Simulation summary

Within r2SCAN+rVV10, PaSbTe (I4/mmm, No. 139) (treated as non-magnetic) is found to have a G-modulus of 42.3 GPa and a Young's modulus E of 108 GPa. CsNaSe (P4/nmm) was studied in r2SCAN+rVV10, where its G-modulus equals 10.2 GPa and its Young's modulus E equals 26 GPa. Within DFT-r2SCAN, WCoB (P-62m) is found to have a G-modulus of 183.4 GPa and a Young's modulus E of 465 GPa. Cr2VSi6 (I4/mmm, No. 139) was studied in DFT-r2SCAN, where its G-modulus equals 171 GPa and its Young's modulus E equals 401 GPa. KTl2TaTe4 (I-42m) was studied in r2SCAN+rVV10, where its G-modulus equals 7 GPa and its Young's modulus E equals 19 GPa. Si2CNF (P3m1) was studied in r2SCAN+rVV10, where its G-modulus equals 58 GPa and its Young's modulus E equals 144 GPa. Within DFT-r2SCAN, TlGd3C (Pm-3m, No. 221) is found to have a G-modulus of 59.9 GPa and a Young's modulus E of 142 GPa. Within r2SCAN+rVV10, CdMoTeO6 (cadmium telluromolybdate) (P-421m, No. 113) is found to have a G-modulus of 26 GPa and a Young's modulus E of 70 GPa. Within DFT-r2SCAN, rock-salt scandium antimonide (Fm-3m, No. 225) (treated as non-magnetic) is found to have a G-modulus of 41 GPa and a Young's modulus E of 103 GPa. PbCa (P4/mmm, No. 123) was studied in DFT-r2SCAN, where its G-modulus equals 22 GPa and its Young's modulus E equals 56 GPa. MgSb2O6 (P-31m) was studied in r2SCAN+rVV10, where its G-modulus equals 38 GPa and its Young's modulus E equals 95 GPa. Within r2SCAN+rVV10, ordered Cd0.5Zn0.5S (I-42d, No. 122) is found to have a G-modulus of 24 GPa and a Young's modulus E of 65 GPa. Rb2MoSe4 (Pnma) was studied in r2SCAN+rVV10, where its G-modulus equals 10 GPa and its Young's modulus E equals 24 GPa. Zn2MgNd (Fm-3m, No. 225) was studied in DFT-PBE, where its G-modulus equals 33 GPa and its Young's modulus E equals 83 GPa. Within DFT-r2SCAN, ThCr2Si2-type Rh2BaAs2 is found to have a G-modulus of 41 GPa and a Young's modulus E of 106 GPa. V6Ta2Ti (P-3m1, No. 164) was studied in DFT-PBE, where its G-modulus equals 25 GPa and its Young's modulus E equals 71 GPa. Within r2SCAN+rVV10, AgAuIn2Te4 (Pbam) is found to have a G-modulus of 14 GPa and a Young's modulus E of 34 GPa. LaKO2 (R-3m, No. 166) was studied in r2SCAN+rVV10, where its G-modulus equals 40 GPa and its Young's modulus E equals 102 GPa. CoTa4Si (P4/mcc, No. 124) was studied in DFT-r2SCAN, where its G-modulus equals 135 GPa and its Young's modulus E equals 339 GPa. Within r2SCAN+rVV10, Tl8Rb2S5 (P1, No. 1) is found to have a G-modulus of 11 GPa and a Young's modulus E of 28 GPa. Gd2H4Te (R-3m) was studied in DFT-r2SCAN, where its G-modulus equals 53.7 GPa and its Young's modulus E equals 130 GPa. Within DFT-r2SCAN, imiterite (Ag2HgS2) (P21/c) (no spin) is found to have a G-modulus of 13 GPa and a Young's modulus E of 37 GPa. Li5N3H4 (P1, No. 1) was studied in DFT-PBE, where its G-modulus equals 28 GPa and its Young's modulus E equals 67 GPa. trirutile-type V2LiF6 was studied in DFT-PBE, where its G-modulus equals 37 GPa and its Young's modulus E equals 95 GPa. Within r2SCAN+rVV10, Tl2PbSnF6 (P1) is found to have a G-modulus of 8.9 GPa and a Young's modulus E of 24 GPa. Within DFT-PBE, ZnPd (P213, No. 198) is found to have a G-modulus of 20 GPa and a Young's modulus E of 58 GPa. hexagonal chromium disilicide was studied in DFT-PBE, where its G-modulus equals 157 GPa and its Young's modulus E equals 372 GPa. Measurements on it find a shear modulus of 147 GPa and a Young's modulus of 354.6 GPa (single crystal). Within DFT-PBE, A15 HgTi3 (Pm-3n, No. 223) is found to have a G-modulus of 69 GPa and a Young's modulus E of 174 GPa. Au2Ni3Hf (Pmn21, No. 31) was studied in DFT-r2SCAN, where its G-modulus equals 78 GPa and its Young's modulus E equals 205 GPa. HgTi (P4/mmm, No. 123) was studied in DFT-r2SCAN, where its G-modulus equals 54 GPa and its Young's modulus E equals 139 GPa. Within DFT-r2SCAN, ZnSrGeH2 (P3m1, No. 156) is found to have a G-modulus of 45.3 GPa and a Young's modulus E of 105 GPa. Within DFT-r2SCAN, IrOsMo (Ama2, No. 40) is found to have a G-modulus of 203 GPa and a Young's modulus E of 513 GPa.